Calculated properties

orthorhombic CaRhIn (space group Pnma)
functional: MACE-MPA-0 (machine-learned potential)
ΔEf: -0.57 eV per atom

PSiF7 (space group P-1)
functional: r2SCAN+rVV10
Voigt–Reuss–Hill shear modulus: 7.54 GPa
E_VRH: 18.50 GPa
Hill-averaged Poisson ratio: 0.227

monoclinic Sn3Si3N8 (space group C2)
functional: evGW0@r2SCAN
calculated Eg (direct): 3.112 eV

Ru, under uniaxial strain of +1.5% in the [11-20] direction
functional: DFT (r2SCAN)
avg. transverse strain εT: -0.342 %

Zr4AsSe5 (space group C2/m), -2.4% biaxial strain in the (001) plane
functional: MACE-MPA-0 (machine-learned potential)
total energy per atom referenced to zero strain: 11.62 meV per atom
mean in-plane stress (negative in compression): -3.339 GPa

monoclinic Al6NP3As2 (space group Pm)
functional: MACE-MPA-0+D3(BJ) (machine-learned potential)
remark: without LO-TO splitting
highest Γ-point phonon frequency: 595 cm-1

orthorhombic AlSe (space group Pnnm)
functional: TASK
photon energy at which the absorption coefficient reaches 10 μm⁻¹: 3.475 eV
optical reflectance for 589 nm light: 17.22 %
refractive index at 589 nm: 2.419
extinction coefficient k at 589 nm: 0.000
refractive index at 193 nm: 2.662
extinction coefficient k at 193 nm: 1.514

NbSi7C3Ge5 (space group R3m)
functional: PET-MAD-S 1.6 (machine-learned potential)
bulk modulus K: 107 GPa

rhombohedral Au2AlGaO4 (space group R-3m), at the lattice parameters of Ag2AlGaO4
functional: HSE12s
calculated band gap: 1.49 eV

tetragonal Na2AlBO4 (space group I-4)
functional: DFT (PBEsol)
unit-cell parameter a: 4.870 Å
unit-cell parameter c: 7.005 Å
density ρ: 2.953 g cm⁻³
mean NN distance: 1.742 Å

Pt10CdIn (space group Cmmm)
functional: DFT (r2SCAN)
atomic volume: 15.9 Å³ per atom

Cu2B2S3Se (space group Pc)
functional: hybrid DFT (HSE06)
calculated Eg (direct): 2.566 eV
50th-percentile optical transition energy: 6.653 eV

antifluorite Mg2Ge
functional: MACE-MPA-0 (machine-learned potential)
ΔEf: -0.27 eV per atom
experimental value: formation enthalpy -115 kJ/mol (CaF2 type (C1), 298 K)

UCo4Sn (space group F-43m), +1% uniaxial strain along [111]
functional: TASK
N(E) within ~0.2 eV of EF: 1.056 states/eV per atom

InAlAsSb (space group P4/mmm)
functional: DFT (PBEsol)
calculated band gap: 0.00 eV

tetragonal SnGeSe4 (space group P-42c)
functional: DFT (PBEsol)
bulk modulus K: 22 GPa

Hf2TiW3C2 (space group P3m1)
functional: PET-OMat-S (machine-learned potential)
lowest Γ-point phonon frequency excluding acoustic modes (imaginary reported as negative): 21.13 cm-1

monoclinic Ag2CdSnSSe3 (space group Cm)
functional: HSE12s
calculated band gap: 0.94 eV

WMo4Si3 (space group I4/mcm)
functional: DFT (LDA)
calculated band gap: 0.00 eV

monoclinic Li4CdN2 (space group C2/m), (0001)-plane biaxial strain: +2.4%
functional: r2SCAN+D4
atomic volume: 11.4 Å³ per atom

cubic NbWMo2 (space group Fm-3m)
functional: DFT (PBEsol)
ΔEf: -0.11 eV per atom

monoclinic Co2Al3Ni3 (space group Pm)
functional: DFT (r2SCAN)
density ρ: 6.705 g cm⁻³
mean NN distance: 2.403 Å
unit-cell parameter a: 4.927 Å
length of lattice vector b: 3.821 Å
unit-cell parameter c: 5.329 Å
cell angle beta (conventional cell): 112.2 deg

monoclinic W2Pt2S6TeSe (space group Cm)
functional: vdW-DF
remark: doubtful: it includes the strain energy of another functional's geometry
ΔEf: -0.35 eV per atom

C15 TaCo2 (space group Fd-3m)
functional: DFT (PBEsol)
atomic volume: 12.2 Å³ per atom
experimental value: volume 12.59 Å³/atom (diffraction)

HfSn2 (space group P6422)
functional: MACE-MPA-0 (machine-learned potential)
atomic volume: 22.6 Å³ per atom

monoclinic Sr2SnBr8 (space group C2/m)
functional: hybrid DFT (HSE06)
electron effective mass: 0.54 m_e

Cu6Ge (space group R-3m), at 6 GPa
functional: DFT (PBEsol)
N(E) within ~0.2 eV of EF: 0.282 states/eV per atom

cubic perovskite SrHfO3, optimized from Pm-3m input geometry
functional: GW (G0W0@PBE)
calculated Eg (direct): 5.867 eV
experimental value: SrHfO3 (Pnma): band gap 6.1 eV (film, spectroscopic ellipsometry)

MgSn3Se3Te (space group Pmm2)
functional: MACE-MPA-0 (machine-learned potential)
ΔEf: -0.55 eV per atom

orthorhombic Sc6AlGaO2 (space group Fmmm), under uniaxial strain of -0.5% in the [010] direction
functional: DFT (PBEsol)
calculated band gap: 0.00 eV

monoclinic HfNbSnS6 (space group Cm)
functional: TM
N(E) within ~0.2 eV of EF: 0.299 states/eV per atom

CH7P7O4 (space group Pc), at 1.5 GPa
functional: PET-OMat-S+D3(BJ) (machine-learned potential)
atomic volume: 12.9 Å³ per atom